{"compound": "V2Pt3", "space_group": "I4/mmm", "method": "PET-OMAD-S (machine-learned potential)", "remark": "without LO-TO splitting", "top zone-centre optical mode [1/cm]": 311}
{"compound": "U4Te3O4", "space_group": "I4/mmm", "system": "+4.5% uniaxial strain along [001], other dimensions held", "method": "GGA-PBEsol", "mean NN distance [Å]": 2.542, "shortest U nearest-neighbour distance [Å]": 2.255, "largest U–ligand distance in the first coordination shell [Å]": 2.360}
{"compound": "L12 TiNi3", "space_group": "Pm-3m", "method": "BEEF-vdW", "mean Fermi velocity ⟨v_F⟩ [10⁵ m/s]": 1.617, "energy per atom referenced to the P63/mmc structure [meV atom⁻¹]": 17.16}
{"compound": "UCu2", "space_group": "Cmcm", "method": "SevenNet-0 (machine-learned potential)", "ΔH_f [eV atom⁻¹]": 0.2}
{"compound": "Al5PAs3Sb", "space_group": "Imm2", "system": "on the lattice of Ga5PAs3Sb", "method": "PET-OMAD-S (machine-learned potential)", "Hill shear modulus [GPa]": 34.34, "isotropic Young's modulus in the Voigt–Reuss–Hill (VRH) scheme [GPa]": 88.55, "isotropic Poisson ratio (VRH)": 0.289, "longitudinal sound speed in the polycrystalline material [km/s]": 5.622, "transverse wave speed c_T in a polycrystalline solid [km/s]": 3.062, "Debye temperature from elastic wave velocities [K]": 356.4}
{"compound": "AgCu2Sn4", "space_group": "C2/m", "system": "on the lattice of NiCu2Sn4", "method": "HSE12", "density of electronic states g(E) within roughly 0.2 eV on either side of the Fermi level [states/eV per atom]": 0.278}
{"compound": "Cr2AuSe4", "space_group": "Fd-3m", "method": "GGA-PBEsol", "lowest optical phonon frequency at Γ (imaginary shown as negative) [1/cm]": 54.83}
{"compound": "As2STe2", "space_group": "P2/m", "method": "r2SCAN+D3(BJ)", "volume [A^3/atom]": 25}
{"compound": "Ni5Al7", "space_group": "Amm2", "method": "MACE-MPA-0 (machine-learned potential)", "ΔH_f [eV atom⁻¹]": -0.4}
{"compound": "Sc4C3", "space_group": "I-43d", "system": "-0.8% biaxial strain in the (110) plane", "method": "SevenNet-l3i5 (machine-learned potential)", "strain energy [meV atom⁻¹]": 1.387, "average of the two in-plane principal stresses (tension taken as positive) [GPa]": -2.073}
{"compound": "NbAs", "space_group": "I41md", "system": "-0.75% uniaxial strain along [110]", "expt.": "unstrained NbAs (I41md): volume 17.39 Å³/atom (diffraction)", "method": "GGA-PBEsol", "volume [A^3/atom]": 17}
{"compound": "ZrNbAg12Sb2", "space_group": "I4/mmm", "method": "r²SCAN", "ΔH_f [eV atom⁻¹]": 0.2}
{"compound": "SnPo", "space_group": "F-43m", "method": "PBEsol+SOC", "volume [A^3/atom]": 47}
{"compound": "InGa3S4", "space_group": "R3m", "system": "at 4 GPa", "method": "rev-vdW-DF2", "theoretical min. direct gap [eV]": 1.193}
{"compound": "VPtGa", "space_group": "Cmcm", "method": "HSE12s", "density of electronic states g(E) within roughly 0.4 eV on either side of the Fermi level [states/eV per atom]": 0.261, "max. atomic spin moment m_s [μB]": 2.312}
{"compound": "IrAl2BiO8", "space_group": "Cmmm", "method": "r²SCAN", "density of electronic states g(E) within roughly 0.4 eV on either side of the Fermi level [states/eV per atom]": 0.125, "spin polarisation of the electronic states near the Fermi level [%]": 0.14, "max. atomic spin moment m_s [μB]": 1.067}